Simulation summary

We ran PET-OMAD-S (machine-learned potential) on YScPd₂ (Immm, #71) and found that its atomic volume is 19.1 Å3/atom.
When a (110)-oriented surface of SrCaInN (Cmcm, #63) (10.6 Å film) is calculated with BLYP (remark: doubtful: it includes the strain energy of another functional's geometry), the surface energy is 0.70 J/m^2.
When a neutral Tl-on-K antisite defect (Tl_K) in KTlS (P2₁/m, #11) (36-atom cell, from the pure elements) is calculated with r²SCAN+SOC, the formation enthalpy is 1.63 eV.
When a neutral vacancy on the Se sublattice (V_Se) (site 3 of 4) in ordered W₀.₅Mo₀.₅Se₂ (R3m, #160) (24-atom cell) is calculated with HSE, the computed width of the largest electronic gap close to EF is 0.609 eV and the computed energy separation between the highest filled and lowest empty states is 0.609 eV. Experiment gives W0.5Mo0.5Se2 (monolayer, P63/mmc) an optical gap of 1.65 eV (monolayer, 12 K, photoluminescence).
When a (100)-oriented surface of CaZnPtGe₂ (I4̄m2, #119) (8.3 Å film) is calculated with PET-OMat-S (machine-learned potential), the surface energy is 0.74 J/m^2.
We ran PET-OMat-S+D3(BJ) (machine-learned potential) on HfZrTiS3Se3 (R3) and found that its C44 is 16.06 GPa, its highest Γ-point phonon frequency of the simulation cell is 323.3 cm-1, its ΔE_mix vs. R3 Zr₂TiS₃Se₃ and R3 Hf₂TiS₃Se₃ is 0.126 meV atom⁻¹ and its polycrystalline Poisson's ratio ν (Hill average) is 0.223.
When a (100)-oriented surface of MoRh₄Pt₄ (I4/mmm, #139) (8.2 Å film) is calculated with HSE, the electron work function is 5.21 eV.
We ran LMBJ on N incorporated on the O sublattice (N_O) (4-fold site) in LiScSi₂O₆ (C2/c, #15) (1 in 24) (remark: doubtful) and found that its computed width of the largest electronic gap close to EF is 4.538 eV.
When a (110)-oriented surface of CeAgCd₂ (Fm3̄m, #225) (5.0 Å film) is calculated with MVS, the electron work function is 3.55 eV.
When a (010)-oriented surface of laurionite-type SrHOI (10.5 Å film) is calculated with GGA-PBEsol, the ionization energy is 5.21 eV.
We ran PET-OMAD-S (machine-learned potential) on Ti3Rh6Sn2Ge (Immm) and found that its formation energy is -0.77 eV atom⁻¹.
When Ir incorporated on the Pd sublattice (Ir_Pd) in ErPdSb (F4̄3m, #216) (1 in 8) is calculated with HSE, the spin polarisation in the vicinity of the Fermi level is -7.99 %, the total spin magnetic moment of the cell is 24.07 μB and the largest on-site spin moment is 3.019 μB.
When Sn incorporated on the Ga sublattice (Sn_Ga) (next to 3 Cu and 3 Ni) in Zr₂Ni₃CuGa₂ (P3m1, #156) (1 in 8) is calculated with r²SCAN+SOC (remark: doubtful: it includes the strain energy of another functional's geometry), the energy of substitution is 0.45 eV.
When ordered Ba₀.₅Sr₀.₅AgP (P3̄m1, #164) is calculated with MS-B86bl, the computed width of the largest electronic gap close to EF is 0.304 eV and the computed energy separation between the highest filled and lowest empty states is 0.304 eV.
We ran PET-OMAD-S (machine-learned potential) on Ag incorporated on the Mg sublattice (Ag_Mg) in BaMgCu₂ (R3̄m, #166) (1 in 8) and found that its energy of substitution is -0.06 eV.
We ran HSE on the (100) surface of Fe3Pt2Ni (C2/m) (6.4 Å film) (remark: doubtful: it includes the strain energy of another functional's geometry) and found that its surface energy is 1.33 J/m^2.
When a neutral vacancy on the Ta sublattice (V_Ta) (site 2 of 2) in ordered Ta₂.₅Nb₀.₅Rh (P4̄m2, #115) (32-atom cell) is calculated with r²SCAN, the density of electronic states g(E) within roughly 0.4 eV on either side of the Fermi level is 0.693 states/eV per atom.
We ran DFT-LDA on a (110)-oriented surface of ordered Mg₁.₅Zn₀.₅Au (P4/mmm, #123) (11.7 Å film) and found that its electron work function is 3.85 eV.
We ran r²SCAN on CaMnF6 (Fm-3m) (remark: doubtful) and found that its average electron effective mass is 2.23 m_e.
We ran DFT-LDA on TiCl₃ (C2/c, #15) and found that its computed width of the largest electronic gap close to EF is 1.959 eV and its computed energy separation between the highest filled and lowest empty states is 0.000 eV.
When Ge incorporated on the Al sublattice (Ge_Al) (site 4 of 6) in IrPtNi₄Al₆ (P1, #1) (1 in 18) is calculated with DFT-LDA, the density of electronic states g(E) within roughly 0.4 eV on either side of the Fermi level is 0.378 states/eV per atom.
We ran PET-OMat-S (machine-learned potential) on a (110)-oriented surface of ZrPd₅In₄ (P4/mmm, #123) (4.7 Å film) and found that its surface energy is 0.81 J/m^2.
When a 2D sheet of CrPd₂O₆ (C2/m, #12) (2 layers) is calculated with N12, the magnetization M is 0.22 μB/atom.
We ran HSE on a film, in (0001) orientation, of Rh₂In₃ (about 11 Å thick) (remark: doubtful) and found that its electron work function is 4.25 eV.
When a neutral In-on-Hf antisite defect (In_Hf) in Hf₆InN (R3̄, #148) (32-atom cell, from the pure elements) is calculated with PET-OMat-S (machine-learned potential), the formation enthalpy is 0.81 eV.
We ran GGA-PBEsol on Br substituting for Se in Pb4S3Se (P-1) (1 in 4) and found that its lattice parameter a is 4.209 Å, its lattice constant b is 9.430 Å, its unit cell dimension c is 11.17 Å, its ⟨d⟩ from the doped site to its 6 NNs is 3.164 Å and its volume change per atom is 0.686 %.
When NiPdZn₁₀ (Imm2, #44) is calculated with HSE, the atomic volume is 14.0 Å3/atom.
We ran r²SCAN on Nb₂Te₃ (P2₁/m, #11) and found that its lattice parameter a is 7.177 Å, its lattice constant b is 3.684 Å and its unit cell dimension c is 9.934 Å.
We ran GGA-PBEsol on the (100) surface of WFeIr2 (I4/mmm) (7.7 Å film) and found that its mean nearest-neighbor separation is 2.561 Å, its distance between the top and bottom atomic planes of the slab is 5.615 Å and its closest atom–atom distance is 2.532 Å.
We ran SevenNet-0 (machine-learned potential) on Ca₂CdSbBr₃ (P4/mmm, #123) and found that its atomic volume is 32.8 Å3/atom.
We ran HSE on a (112̄0)-oriented surface of FrLuS₂ (R3̄m, #166) (4.0 Å film) and found that its computed VBM–CBM gap is 3.71 eV.
We ran DFT-LDA on the (110) surface of Y4AgZn (P4/mmm) (5.0 Å film) and found that its electron work function is 3.32 eV.